BLYP run on NiAs-type MgTe, chromium at the magnesium position, 1 in 24 finished: calculated largest energy gap near the Fermi level = 0.746 eV, calculated highest occupied to lowest unoccupied eigenvalue gap = 0.000 eV [measured: undoped MgTe (phase not stated): band gap 3.49 eV]
r2SCAN+rVV10 run on tetragonal VLaO4 in #141 finished: calculated largest energy gap near the Fermi level = 3.365 eV, calculated highest occupied to lowest unoccupied eigenvalue gap = 3.365 eV [measured: VLaO4 (P21/c): optical gap 3.4 eV (roughly, from a Tauc plot that assumes an indirect gap, at room temperature, by diffuse reflectance, on a polycrystal)]
r2SCAN-L run on Ge4Si3 in #8, neutral silicon vacancy (site 4 of 6), 42-atom cell (remark: doubtful: a label or description may not fit the structure that was computed) finished: calculated largest energy gap near the Fermi level = 0.280 eV
DSH run on CdKN3O6 in #146, neutral nitrogen vacancy, 33-atom cell finished: calculated largest energy gap near the Fermi level = 6.114 eV, calculated highest occupied to lowest unoccupied eigenvalue gap = 6.114 eV, total magnetization of the cell = 1 μ_B, maximum atom-resolved spin moment = 0.406 μ_B